Computed values

At the DFT (LDA) level, P substituting for Se in trigonal Se (P3221) (11.1% P) shows a calculated maximum gap around the Fermi energy of 0.369 eV and a calculated energy gap between occupied and unoccupied states of 0.000 eV. When undoped Se (hexagonal selenium, P3121) is measured, the band gap is 1.8 eV (quoted experimental value).
According to r²SCAN+rVV10, a two-dimensional (2D) nanosheet of 1T-HfSe₂ (P3̄m1, no. 164) (N = 3 layers) has an electron affinity of 5.03 eV.
According to PBE+D3(BJ), the (111) surface of cubic Ag2O (Pn-3m) (11.1 Å film) has an ionization potential of 4.97 eV.
According to DFT-PBE, 3C-SiC (F-43m) has a modulus of rigidity (Hill average) of 191.6 GPa, a VRH-averaged elastic modulus E of 442.3 GPa, a C11 of 389.5 GPa, a C12 of 125.1 GPa, a C44 of 245.7 GPa and a ν_VRH of 0.154. As measured, it has a shear modulus of 192 GPa (zinc blende (3C, beta), quoted earlier experiment), a Young's modulus of 480 GPa (β, zincblende), a C11 of 390 GPa (cubic), a C12 of 142 GPa (zinc blende (3C, beta), quoted earlier experiment), a C44 of 256 GPa (zinc blende (3C, beta), quoted earlier experiment) and a Poisson's ratio of 0.14 (3C (β)).
At the DFT-HSE06 level, an Al₃P₂As(112̄0) slab (P3m1, no. 156) (3.9 Å thick film) shows an ionization potential of 6.39 eV.
According to PBE+D3(BJ), CaCdI4 (P2/m) has an average spacing between adjacent layers of 6.901 angstrom.
According to PBE0, LiCuAl₁₀O₁₆ (P2/m, no. 10) (remark: doubtful) has a calculated maximum gap around the Fermi energy of 3.394 eV.
According to DFT-PBE, a FeYAsS(100) slab (P4/nmm, no. 129) (8.9 Å thick film) has an average nearest-neighbor distance of 2.471 angstrom, a slab thickness between the outermost nuclei of 7.895 angstrom and a separation of the closest pair of atoms of 2.265 angstrom.
According to DFT-PBEsol, ordered PtCuTe₀.₅S₁.₅ (I4/mmm, no. 139) has a V/N of 16.2 Å³ per atom.
At the DFT-PBE level, ZrTe₂ (P3̄m1, no. 164) (remark: doubtful: it includes the strain energy of another functional's geometry) shows an E_f of -0.88 eV atom⁻¹. In experiments on ZrTe2 (P-3m1), the formation enthalpy is -294.1 kJ/mol, or -1.016 eV/atom (powder, 298.15 K, fluorine combustion calorimetry).
At the DFT (LDA) level, Ga3PAsSb (Imm2) shows a lattice parameter a of 4.025 angstrom, a b of 4.027 angstrom, a c-axis lattice parameter of 17.03 angstrom, a crystallographic density D_x of 5.255 g/cm3, an average nearest-neighbor distance of 2.435 angstrom and a separation of the closest pair of atoms of 2.387 angstrom.
According to DFT-PBEsol, YV₆Sn₆ (P6/mmm, no. 191) (remark: doubtful: it includes the strain energy of another functional's geometry) has an E_f of -0.30 eV atom⁻¹.
At the DFT-PBEsol level, a TiMoPt₂Ni₂(010) slab (Cm, no. 8) (5.5 Å thick film) shows a surface formation energy of 2.52 J/m2.
At the DFT-PBE level, Co3PtSi4 (R3) shows a density of states N(E) averaged over approximately E_F ± 0.4 eV of 0.365 states/eV per atom.
According to DFT (LDA), a Sb dopant on a S site (Sb_S) (site 3 of 4) in ZrSn₃S₈ (C2/m, no. 12) (12.5% Sb doping) (remark: doubtful) has a total spin moment per cell of 0.203 Bohr magnetons and a largest on-site spin moment of 0.030 Bohr magnetons.
At the MACE-MPA-0 (machine-learned potential) level, a neutral Hg monovacancy (V_Hg) (next to 3 S and 1 Se) in ordered Hg₀.₄Zn₀.₆S₀.₄Se₀.₆ (Cm, no. 8) (30-atom supercell, referenced to the pure elements) shows a ΔE_f of 1.45 eV.
At the PBE+D3(BJ) level, a sheet of GaS (R3m) (2 layers) shows a cleavage energy of 0.29 J/m2.
According to SevenNet-0 (machine-learned potential), a Pd(001) slab (Fm3̄m, no. 225) (7.9 Å thick film) has a surface formation energy of 1.27 J/m2. Measurements on Pd (fcc, Fm-3m) find a mean surface energy of 2.1 J/m².
According to DFT (LDA), a monoclinic Ga₂O₃(100) slab (17.7 Å thick film) has an ionization potential of 7.31 eV.
At the WC level, Zr₂ScRu₃P₃ (Amm2, no. 38) shows a density of states N(E) averaged over approximately E_F ± 0.4 eV of 0.529 states/eV per atom.
At the DFT-r2SCAN level, a neutral In monovacancy (V_In) in ordered In₀.₂₅Sc₀.₇₅N (Pmm2, no. 25) (supercell of 32 atoms) shows an avg. 1NN radial relaxation around the defect (+ outward, − inward) of 0.130 angstrom and a displacement d_max of the most displaced host atom of 0.204 angstrom.
At the DFT-PBEsol level, the (001) surface of Ag (Fm-3m) (8.1 Å film) shows a work function Φ of 4.33 eV. Experimentally, the (001) surface of Ag (Fm-3m) has a work function of 4.64 eV (fcc, single crystal, (001) face).
At the SevenNet-l3i5 (machine-learned potential) level, an IrPdGe(100) slab (P4/nmm, no. 129) (7.7 Å thick film) shows a surface formation energy of 1.24 J/m2.
According to DFT-r2SCAN, a Mg₂Hg(100) slab (Pnma, no. 62) (9.2 Å thick film) has a work function Φ of 3.54 eV.
At the PBE+D4 level, a MgZn₂SeTe₂(100) slab (Imm2, no. 44) (6.4 Å thick film) shows an ionization potential of 5.16 eV.
At the PBE+D3(BJ) level, a neutral S antisite on the Se site (S_Se) (next to 3 W) in NbWS₂Se₂ (P3m1, no. 156) (supercell of 24 atoms) (remark: doubtful) shows a density of states N(E) averaged over approximately E_F ± 0.4 eV of 0.380 states/eV per atom.
At the DFT-r2SCAN level, a N dopant on an O site (N_O) (next to 1 Al and 2 Nb) in AlNbO₄ (Pbcn, no. 60) (on 1 of 32 sublattice sites) shows a total spin moment per cell of 1 Bohr magnetons and a largest on-site spin moment of 0.613 Bohr magnetons.
At the DFT-r2SCAN level, the (001) surface of RbBSe3 (P21/c) (5.9 Å film) shows an electron affinity of 2.98 eV.
At the PBE0@PBE level, a neutral Te monovacancy (V_Te) in ordered GeTe₀.₂₅Se₀.₇₅ (R3m, no. 160) (supercell of 32 atoms) shows a calculated maximum gap around the Fermi energy of 0.978 eV and a calculated energy gap between occupied and unoccupied states of 0.978 eV.
According to DFT (LDA), neutral interstitial Sc (Scᵢ) in ScCu₂InO₄ (P3̄m1, no. 164) (supercell of 32 atoms) has a displacement d_max of the most displaced host atom of 0.823 angstrom.
According to DFT-PBEsol, MgIn₂TiN₄ (P6̄m2, no. 187) has a CBM effective mass of 0.79 m_e.
According to DFT-PBE, a B2 KCl(110) slab (Pm3̄m, no. 221) (8.1 Å thick film) has an ionization potential of 5.53 eV. In the lab, KCl (Fm-3m) shows an ionisation energy of 8.72 eV (photoelectric threshold).